aluminium antimonide [#194] was studied in GGA-PBEsol, where its N(E) within ~0.2 eV of EF equals 0.396 states/eV per atom, its Fermi-surface average of vF equals 7.378 10⁵ m/s and its energy relative to zinc blende equals 120.6 meV per atom.
Within r²SCAN, GaAlInP₃ [#156] (P3m1-type order, 50% pairs of dissimilar atoms) is found to have a formation energy from the elements of -0.52 eV per atom.
TiWAl [#187] (under 5 GPa pressure) was studied in EAM (force field), where its cell volume per atom equals 17.2 A^3/atom.
Within DFT-LDA, Ga3AlO6 [R3] (+3.6% uniaxial strain along [11-20]) is found to have a calculated bandgap energy of 2.93 eV. When Al0.5Ga1.5O3 (alloy, monoclinic beta, C2/m) is measured, the band gap is 5.15 eV (film, XPS energy loss onset).
Within PET-OMat-S (machine-learned potential), CuAl₃ [#123] is found to have an incompressibility of 91 GPa.
Ba₂Al₄AsP₃ [#4] (-0.5% uniaxial strain parallel to [100]) was studied in GGA-PBE, where its longest As–neighbour distance in the first coordination sphere equals 2.567 Å and its mean transverse strain ε_trans equals 0.180 %.
Within r²SCAN, SnSiC₂ [#156] (ε = -3% along [0001], all other strain components zero) is found to have a hole eff. mass (directional harmonic avg.) of 0.505 m₀.
Within HSE06@PBE, zinc aluminate spinel [#227] (biaxial ε∥ = -0.8%, (001) plane) is found to have a calculated bandgap energy of 5.75 eV.
HfNb₃O₈ [#71] (ε_biax = -2.4% in the (001) plane, all other strains zero) was studied in r²SCAN, where its N(E) within ~0.4 eV of EF equals 0.358 states/eV per atom, its E_strained − E_unstrained equals 30.21 meV per atom and its mean in-plane stress (negative in compression) equals -17.67 GPa.
MnHfSi [#194] was studied in r2SCAN+rVV10 (remark: doubtful), where its N(E) within ~0.2 eV of EF equals 0.914 states/eV per atom.
ZnTe [F-43m] (+1.5% biaxial strain in the (110) plane) was studied in bond-order (force field), where its cell volume per atom equals 27.8 A^3/atom. Experimentally, unstrained ZnTe (F-43m) has a volume of 28.22 Å³/atom (diffraction).
Within PBEsol+D3(BJ)-ATM, Al₂PAs [#156] (shear strain of +2.4% between the [0001] and [11̄00] directions) is found to have a hole eff. mass (directional harmonic avg.) of 0.357 m₀, an E_strained − E_unstrained of 1.246 meV per atom and a shearing stress of 0.787 GPa.
Within BLYP, TaTi₃Si₂Ge₂ [#47] is found to have a cell volume per atom of 16.7 A^3/atom.
HfNiGe₂Si₂ [#5] was studied in GGA-PBE, where its cell volume per atom equals 16.0 A^3/atom.
zinc-blende indium monoarsenide [#216] (shear strain of +6.75% between the [001] and [110] directions) was studied in GGA-PBEsol, where its min. optical phonon freq. at Γ (imag. as negative) equals 203.4 cm^-1.
Within GGA-PBEsol, SnSi₂ [#139] (biaxial ε∥ = -1.5%, (110) plane) is found to have a cell volume per atom of 18.3 A^3/atom.
Within DFT-LDA, InBP₂ [#187] (remark: doubtful) is found to have a N(E) within ~0.2 eV of EF of 0.160 states/eV per atom.
TaSi₅C₃Ge₃ [#8] was studied in SevenNet-0 (machine-learned potential), where its cell volume per atom equals 15.2 A^3/atom.
InLiO [#123] was studied in GGA-PBE (remark: doubtful), where its N(E) within ~0.4 eV of EF equals 0.180 states/eV per atom.
TaVO₅ [#10] was studied in GGA-PBEsol (remark: doubtful), where its CBM effective mass equals 0.78 m₀.
Within HSE06@PBE, CdZnF₄ [#65] is found to have a calculated Eg (direct) of 5.329 eV.
Within RPBE, SnSi₃O₈ [#5] (remark: doubtful) is found to have a hole eff. mass (directional harmonic avg.) of 4.243 m₀.
Zn₂SeTe [#115] was studied in DFT-LDA, where its cell volume per atom equals 24.5 A^3/atom.
Within GGA-PBE, V₄CN₃ [#156] (-0.75% uniaxial strain parallel to [112̄0]) is found to have a N(E) within ~0.2 eV of EF of 0.753 states/eV per atom, an E_strained − E_unstrained of 0.199 meV per atom and a uniaxial stress σ (positive in tension) of -0.851 GPa.